Task: estimate the r²SCAN result for monoclinic ZrSnHf2Si2O12 in C2.
Answer: electron effective mass m* 0.86 m0

Task: estimate the LDA result for substitutional cadmium on the lithium site (Cd_Li) (next to 4 Bi and 4 Li) in cubic Li3Bi (1-in-24 replacement) (remark: doubtful: it includes the strain energy of another functional's geometry).
Answer: ΔE_sub 1.5 eV

Q: What does GGA-PBE give for a neutral aluminum-site vacancy (V_Al) (site 1 of 3) in rhombohedral TiAl3O6 in R3 (40-atom simulation cell)?
A: The total spin magnetic moment of the cell is 1 Bohr magnetons and the maximum site-projected spin moment is 0.283 Bohr magnetons.

Q: What does LDA give for the (110) tetragonal V2MnFe surface in P4/mmm (film thickness 4.0 Å) (remark: doubtful: it includes the strain energy of another functional's geometry)?
A: The surface energy per unit area is 3.0 J/m².

Task: estimate the WC result for Zn3Ag5 in Amm2 (remark: doubtful: it includes the strain energy of another functional's geometry).
Answer: alloy formation energy referenced to the P63/mmc phases of zinc and silver -50.11 meV per atom

Task: estimate the GGA-PBE result for triclinic La9Pd2Pt4 in P1.
Answer: average DOS within approximately ±0.4 eV of the Fermi level 0.967 states/eV per atom

Task: estimate the GGA-PBEsol result for substitutional tin on the tantalum site (Sn_Ta) (site 1 of 3) in rhombohedral Ta3NbC3 in R3m (8.33% Sn substitution).
Answer: average DOS within approximately ±0.4 eV of the Fermi level 0.346 states/eV per atom

Q: What does GGA-PBE give for a neutral Si vacancy (site 4 of 7) in SnSi7C8 in Pm (32-atom cell, from the pure elements)?
A: The defect formation enthalpy ΔHf is 6.6 eV.

Q: What does PW91 give for the (110) orthorhombic CsKTe3 surface in Cmc21 (film thickness 13.9 Å)?
A: The calculated minimum vertical band gap is 0.646 eV.

Q: What does EAM (force field) give for the (0001) hcp Ag surface (film thickness 21.1 Å)?
A: The surface energy per unit area is 0.9 J/m².
When Ag (Fm-3m) is measured, the mean surface energy is 1.14 J/m².

Q: What does LDA give for a sheet of MoSTe in R3m (4 layers)?
A: The cleavage energy is 0.4 J/m².

Task: estimate the vdW-DF result for the (10-10) trigonal HfTi2N3 surface in P-3m1 (film thickness 10.6 Å).
Answer: calculated band gap 0.0 eV

Task: estimate the GGA-PBE result for a neutral Cu vacancy (site 1 of 6) in Cu6SeS5 in P3m1 (36-atom cell, from the pure elements).
Answer: defect formation enthalpy ΔHf 0.4 eV

Q: What does revPBE+D3(BJ) give for trigonal Ga6Te2SSe3 in P321 (remark: doubtful: it includes the strain energy of another functional's geometry)?
A: The formation energy is -0.5 eV atom⁻¹.

Q: What does GGA-PBEsol give for the (10-10) α-Ti surface (film thickness 5.0 Å)?
A: The surface energy per unit area is 2.2 J/m².
When Ti (P63/mmc) is measured, the mean surface energy is 1.7 J/m².

Task: estimate the GGA-PBEsol result for monoclinic Al2PAs in Cm (remark: doubtful: it includes the strain energy of another functional's geometry).
Answer: formation energy -0.5 eV atom⁻¹

Q: What does PET-OMat-S (machine-learned potential) give for the (110) rock-salt NaCl surface (film thickness 6.0 Å)?
A: The surface energy per unit area is 0.3 J/m².
Measurements on NaCl (Fm-3m) find a surface energy of 0.3 J/m² (experimental).

Task: estimate the GGA-PBE result for Ag substituting for Ge (next to 3 Se and 3 Te) in Ge3SSeTe in Cm (under -1.5% of biaxial strain in the (11-20) plane, 1 in 12).
Answer: ΔE_sub 0.4 eV

Q: What does GGA-PBE give for monoclinic GaAl2 in C2/m (remark: doubtful: it includes the strain energy of another functional's geometry)?
A: The formation energy is 0.0 eV atom⁻¹.

Q: What does revPBE give for a (111) film of W (about 7 Å thick)?
A: The average DOS within approximately ±0.2 eV of the Fermi level is 0.919 states/eV per atom.

Task: estimate the PET-OMat-S (machine-learned potential) result for the (001) monoclinic LiSbS2 surface in C2/c (film thickness 10.9 Å).
Answer: surface energy per unit area 0.2 J/m²

Task: estimate the GGA-PBE result for substitutional chromium on the manganese site (Cr_Mn) (site 2 of 2) in rhombohedral MnZnSe2 in R3m (25% Cr substitution).
Answer: lattice parameter a 4.095 Å, lattice parameter c 40.50 Å, avg. dopant–NN distance (4 neighbors) 2.532 Å and volumetric strain based on volume per atom -0.853 %

Q: What does GGA-PBEsol give for the (10-10) surface of wurtzite CdTe in P63mc (15.9 Å film)?
A: The calculated minimum vertical band gap is 1.131 eV.
When CdTe (P63mc) is measured, the band gap is 1.47 eV (film, UV-Vis absorption).

Q: What does GGA-PBEsol give for the (11-20) rhombohedral Sn4GeSeTe4 surface in R3m (film thickness 4.3 Å)?
A: The surface energy per unit area is 0.3 J/m².

Q: What does r²SCAN give for a free-standing 2D crystal of 4H-SnS2 (1 layer thick)?
A: The calculated band gap is 1.9 eV.
In the lab, bulk SnS2 (4-layer polytype, P63mc) shows a band gap of 2.22 eV (optical absorption).

Task: estimate the GGA-PBE result for trigonal LaAl2Ge2 in P-3m1.
Answer: formation energy -0.5 eV atom⁻¹

Q: What does r²SCAN give for the (11-20) surface of Na6SbBi in P-6m2 (13.6 Å film) (remark: doubtful: it includes the strain energy of another functional's geometry)?
A: The surface energy per unit area is 0.4 J/m².

Q: What does r²SCAN+D4 give for Sb substituting for S in Cu2STe in P4mm (25% Sb)?
A: The average DOS within approximately ±0.4 eV of the Fermi level is 0.492 states/eV per atom.

Task: estimate the SevenNet-0 (machine-learned potential) result for rhombohedral Li3ZnSn in R3m.
Answer: elastic constant C44 6.00 GPa

Q: What does PBE+D3(BJ) give for monoclinic In2SeS in Cm?
A: The lattice parameter a is 6.861 Å, the lattice constant b is 3.961 Å, the lattice parameter c is 8.483 Å, the theoretical density is 5.095 g/cm³, the average nearest-neighbor distance ⟨dNN⟩ is 2.598 Å and the average nearest-neighbor distance around Se (CN = 3) is 2.640 Å.

Q: What does PET-OMat-S (machine-learned potential) give for a neutral germanium-site vacancy (V_Ge) (site 1 of 5) in trigonal Si6Ge5Sn in P3m1 (relative to the pure elements, supercell of 36 atoms)?
A: The defect formation enthalpy ΔHf is 3.0 eV.

Q: What does HSE06@PBE give for Sb2STe2 in R3m?
A: The calculated band gap is 0.6 eV.